Calculated properties

Calculations on Ca2SbI in R-3m with r²SCAN+rVV10 yield a cell volume per atom of 34.2 Å³/atom. With r²SCAN, we obtain for Mn2Co2RhSb (manganese cobalt rhodium antimonide) in P4/nmm a maximum local magnetic moment of 3.65 μ_B, a net magnetization of 1.44 T, an absolute spin polarisation at the Fermi level of 91 % and an energy advantage of parallel spin alignment over the best alternative arrangement of 34 meV per magnetic atom. With r²SCAN+U, we obtain for LiCo3O4 in Cmmm a cell volume per atom of 9.3 Å³/atom. With HSE, we obtain for CsAuClF2 in I4/mmm a calculated band-gap energy of 2.66 eV. Calculations on LiCrH2 (lithium chromium hydride) in P4/nmm with r²SCAN yield a formation energy per atom of -0.13 eV atom⁻¹. Calculations on RbNaFe2O4 (rubidium sodium iron oxide) in Pc with r²SCAN yield a formation energy per atom of -1.75 eV atom⁻¹. Calculations on Al(OH)F2·H2O in Cmc21 with r²SCAN+rVV10, harmonic yield a lowest zone-center optical phonon frequency from r2SCAN (imaginary modes shown as negative) of 107 cm-1, a largest vibrational wavenumber at the Brillouin-zone centre (r2SCAN, LO shift omitted) of 3466 cm-1, a minimum r2SCAN phonon frequency at cell-doubling zone-boundary points (negative if imaginary) of 19 cm-1, a frequency of the leading phonon instability in r²SCAN (negative, 0 if no mode is unstable) of 0 cm-1, a maximum phonon frequency (r2SCAN) of 3482 cm-1 and a mean vibrational frequency from the r²SCAN functional of 880 cm-1. Calculations on LiGa2O3(OH) in Pm with r²SCAN yield a formation energy per atom of -1.90 eV atom⁻¹. Calculations on NaTl-type InLi with the RPA on formation and cohesion (on PBEsol's orbitals) yield a cohesive energy E_coh from ACFDT-RPA of 2.21 eV atom⁻¹. Calculations on VMoB2 (vanadium molybdenum boride) in Amm2 with r²SCAN yield a net magnetization of 0.00 μB per atom. With r²SCAN+U, we obtain for AgNiRuO4 (silver nickel ruthenium oxide) in P2/m a cell volume per atom of 13.7 Å³/atom. With r²SCAN, we obtain for Ti2NbC (titanium niobium carbide) in P6_3/mmc a net magnetization of 0.00 μB per atom. Calculations on RbSrBr3 (rubidium strontium bromide) in Cmcm with optB86b-vdW yield a volumetric mass density of 3.79 g/cc and an energy relative to the most stable decomposition products of 17 meV atom⁻¹. With r²SCAN, we obtain for W2CoNiSi2 (tungsten cobalt nickel silicide) in C2/m a cell volume per atom of 12.1 Å³/atom. Calculations on Cs4TaSbCl12 in P4/mmm with HSE yield a calculated band-gap energy of 1.05 eV. Calculations on AgF2 (silver fluoride) in Cmce with r²SCAN+rVV10 yield a cell volume per atom of 13.6 Å³/atom. When AgF2 (Pbca) is measured, the volume is 13.59 Å³/atom (diffraction). Calculations on UTiO4 (uranium titanium oxide) in C2/c with r²SCAN yield a net magnetization of 0.00 μB per atom. With r²SCAN+U, we obtain for Zr8Mo4O49P8 in P1 a volumetric mass density of 3.14 g/cc and an energy relative to the most stable decomposition products of 17 meV atom⁻¹. With r²SCAN+rVV10, we obtain for CsPdCl3 (cesium palladium chloride) in Pm-3m a cell volume per atom of 24.9 Å³/atom. Calculations on L12 Rh3Ta with r²SCAN yield a ratio of the DOS at E_F to the average DOS on the emptier side of 1.14 and an average electronic DOS on the emptier side of E_F of 0.41 per eV per atom. Calculations on 2H-NbLiS2 in P6_3/mmc with HSE yield a calculated minimum direct band gap of 1.95 eV. With r²SCAN, we obtain for NiAl2GeO6 in R3 a calculated band-gap energy of 3.37 eV. With r²SCAN+rVV10, we obtain for NaInI4 (sodium indium iodide) in P2_1/c a calculated minimum direct band gap of 2.70 eV. With r²SCAN+rVV10, we obtain for Rb2PbZnBr6 (rubidium lead zinc bromide) in C2/m a net magnetization of 0.00 μB per atom. Calculations on Rb2CoO3 (rubidium cobalt oxide) in Cmcm with r²SCAN+rVV10 yield a cell volume per atom of 16.2 Å³/atom. Calculations on LiGaCr4O8 (lithium gallium chromium oxide) in F-43m with r²SCAN+U yield a cell volume per atom of 10.1 Å³/atom. With HSE06 with spin-orbit coupling, we obtain for LiAgSnTe2 (lithium silver tin telluride) in P4/nmm an E_g,dir − E_g (HSE06+SOC) of 0.03 eV and a SOC-induced band gap narrowing (HSE06) of 0.12 eV. Calculations on AgCs2TeBr6 in I4/mmm with r²SCAN+rVV10 yield a volumetric mass density of 4.61 g/cc, an energy relative to the most stable decomposition products of 64 meV atom⁻¹, a crystal binding energy relative to isolated atoms of 2.69 eV atom⁻¹ and a Fermi-level density of states of 0.12 per eV per atom. With r²SCAN+rVV10, we obtain for Mn2Fe2O5 in Cmcm a cell volume per atom of 10.0 Å³/atom. Calculations on SrLa2Al2O7 (strontium lanthanum aluminum oxide) in I4mm with r²SCANh yield a cell volume per atom of 11.8 Å³/atom. With r²SCAN+rVV10, we obtain for TlMn2AsTe in P3m1 a net magnetization of 0.00 μB per atom. Calculations on MnSbO3H in Cc with r²SCAN+U yield a calculated minimum direct band gap of 2.63 eV.